{"formula": "β-gallium(II) selenide", "xc": "revPBE+D3", "computed direct band gap [eV]": 1.042, "experiment": "smallest direct gap = 1.97 eV (powder, diffuse reflectance)"}
{"formula": "cubic zirconium oxide sulfide(001) surface", "case": "5.7 Å film", "xc": "DFT-LDA", "computed direct band gap [eV]": 2.366}
{"formula": "NaMgAs (sodium magnesium arsenide)", "sg": "P4/nmm", "case": "(001) face, 14.4 Å film", "xc": "HSE03", "computed direct band gap [eV]": 1.483}
{"formula": "Ge4H", "case": "2D sheet", "xc": "HSEsol", "computed direct band gap [eV]": 0.549}
{"formula": "orthorhombic calcium dihydride(010) surface", "case": "5.4 Å film", "xc": "HSE06@PBE", "computed direct band gap [eV]": 4.460}
{"formula": "zinc(II) selenide", "case": "thin (10-10)-oriented layer, about 14 Å thick, with S for the outermost Se", "xc": "HSE06@PBE", "computed direct band gap [eV]": 2.769}
{"formula": "AgAlO2", "sg": "Pna21", "case": "(010) surface, 6.9 Å film", "xc": "DFT (PBE)", "computed direct band gap [eV]": 1.142}
{"formula": "SiGe(11-20) surface", "sg": "P3m1", "case": "6.0 Å film, hydrogen-capped", "xc": "rev-vdW-DF2", "computed direct band gap [eV]": 1.611}